Crystal  Space group  Case  Method  Remark  Result  observed
Y2LaScSi4O14  C2  -  RPBE  -  average electron effective mass 3.07 m₀  -
AgCuNiSn  Pmn21  (100) surface, 6.7 Å film  DFT (PBE)  -  electron work function 4.58 eV  -
Ba<sub>2</sub>CaMoO<sub>6</sub>  I4/m  -  DFT (r2SCAN)  -  computed largest gap near E<sub>F</sub> 2.526 eV; computed ε(lowest unoccupied) − ε(highest occupied) 2.526 eV  -
Li<sub>2</sub>HfO<sub>3</sub>  C2/c  (010) surface plane, film thickness 8.9 Å  DFT (PBEsol)  -  electron affinity 2.32 eV  -
NbWTe₄  P-6m2  neutral Te-on-Nb antisite, 24-atom supercell, elemental reference states  PET-OMAD-S (machine-learned potential)  doubtful: it includes the strain energy of another functional's geometry  formation energy 2.66 eV  -
InAlAs<sub>2</sub>  P3m1  (11-20) surface plane, film thickness 10.4 Å  DFT (PBEsol)  -  electron affinity 4.03 eV  -
Sn<sub>2</sub>PtS<sub>4</sub>Se<sub>2</sub>  P3m1  As<sub>Se</sub> center (next to 3 Pt), on 1 of 8 sublattice sites  PBE+D3(BJ)  -  unit-cell edge length a 3.718 Å; length of lattice vector c 16.14 Å; mean dopant-site bond length (CN = 3) 2.479 Å; ΔV/V (per-atom volumes) -1.223 %  -
HfNbO₄(010) slab  Pmmn  3.6 Å slab  DFT (LDA)  -  density of states N(E) averaged over approximately E<sub>F</sub> ± 0.2 eV 0.216 states/eV per atom  -
rhombohedral Al4C3  R-3m  N substituting for C (5-fold site), 1 in 12  DFT (PBE)  -  unit-cell edge length a 3.348 Å; length of lattice vector c 24.97 Å; mean dopant-site bond length (CN = 5) 2.058 Å; ΔV/V (per-atom volumes) -0.912 %  -
Zr<sub>2</sub>InC MAX phase  -  (10-10) surface plane, film thickness 5.8 Å  DFT (PBEsol)  -  surface formation energy 2.23 J/m^2  -
Ti<sub>2</sub>N<sub>2</sub>O  Cc  -  DFT (PBE)  without LO-TO splitting  highest-frequency Γ mode without LO–TO splitting 805 cm^-1  -
Sn<sub>3</sub>GeO<sub>8</sub>  I-42m  -  DFT (PBE)  -  E<sub>f</sub> -1.47 eV/atom  -
SnGe3  C2/m  (001) surface, 7.1 Å film, hydrogen-capped  DFT (PBEsol)  -  electron affinity 3.76 eV  -
Sc<sub>3</sub>GaBAl<sub>3</sub>N<sub>8</sub>  Pm  -  DFT (LDA)  doubtful: it includes the strain energy of another functional's geometry  E<sub>f</sub> -1.50 eV/atom  -
CaZn3Cu2  P6/mmm  -  DFT (r2SCAN)  doubtful  mixing enthalpy with respect to P6/mmm CaZn<sub>5</sub> and P6/mmm CaCu<sub>5</sub> -31.63 meV per atom  -
MgZnO2  P3m1  (11-20) surface, 8.2 Å film  DFT (PBE)  -  ionization potential 5.71 eV  -
t-ZrO<sub>2</sub>  -  (100) surface plane, film thickness 9.1 Å  DFT (r2SCAN)  -  ionization potential 5.29 eV  -
B2 CoAl  -  -  AM05  -  volume 11.2 Å3/atom  -
W<sub>2</sub>MoTaN<sub>4</sub>  P3m1  (11-20) surface plane, film thickness 5.8 Å  DFT (PBEsol)  doubtful: it includes the strain energy of another functional's geometry  surface formation energy 2.76 J/m^2  -
ScS  -  (001) film, about 8 Å thick, with In for the outermost Sc  DFT (LDA)  -  computed bandgap energy 0.00 eV  -
zinc-blende AlN  -  (110) surface plane, film thickness 12.4 Å  PBE0@PBE  -  ionization potential 6.97 eV  AlN (P63mc): ionisation energy = 9.5 eV (air-exposed epitaxial film, unchanged after sputter and anneal, synchrotron ARUPS)
C54 TiGe<sub>2</sub>  -  (010) surface plane, film thickness 10.7 Å  DFT (PBEsol)  -  surface formation energy 1.58 J/m^2  -
Al2TeSe  R3m  neutral Te vacancy, 28-atom cell, from the pure elements  PET-OMAD-S+D3(BJ) (machine-learned potential)  -  formation energy 1.76 eV  -
Ti2SnSiO8  I-4m2  -  DFT (PBEsol)  -  average electron effective mass 1.15 m₀  -
bct Sn  I4/mmm  (100) surface plane, film thickness 10.9 Å  DFT (PBE)  -  surface formation energy 0.36 J/m^2  Sn (I41/amd): mean surface energy = 0.69 J/m²
SnSSe  P3m1  sheet, 1 layer  PBE+D3  doubtful  ionization potential 6.01 eV  -
CrTiHfN<sub>3</sub>  Imm2  V<sub>Cr</sub><sup>0</sup> center, 30-site supercell  DFT (PBE)  -  avg. 1NN radial relaxation around the defect (+ outward, − inward) 0.111 Å; maximum host-atom displacement 0.144 Å  -
CaF2-type NiSi<sub>2</sub>  -  (111) surface plane, film thickness 12.6 Å  DFT (PBE)  -  surface formation energy 0.99 J/m^2  -
Si<sub>3</sub>As<sub>4</sub>  P-43m  V<sub>Si</sub><sup>0</sup> center, silicon-rich, 28 atoms/cell  DFT (PBE)  doubtful: it includes the strain energy of another functional's geometry  formation energy 0.65 eV  -
HfSnS<sub>2</sub>Se<sub>2</sub>  -  V<sub>Hf</sub><sup>0</sup> center in a sheet, 36-site supercell  DFT (PBE)  doubtful  electron work function 6.00 eV  -
β-ZnP2  P21/c  -  GLLB-SC  -  computed lowest direct bandgap 1.392 eV  band gap = 1.6 eV (beta, monoclinic, exciton optical spectroscopy)
Fe  Fm-3m  (111) surface plane, film thickness 5.9 Å  DFT (LDA)  -  density of states N(E) averaged over approximately E<sub>F</sub> ± 0.2 eV 1.587 states/eV per atom; largest atomic spin magnetic moment 0.000 μB  -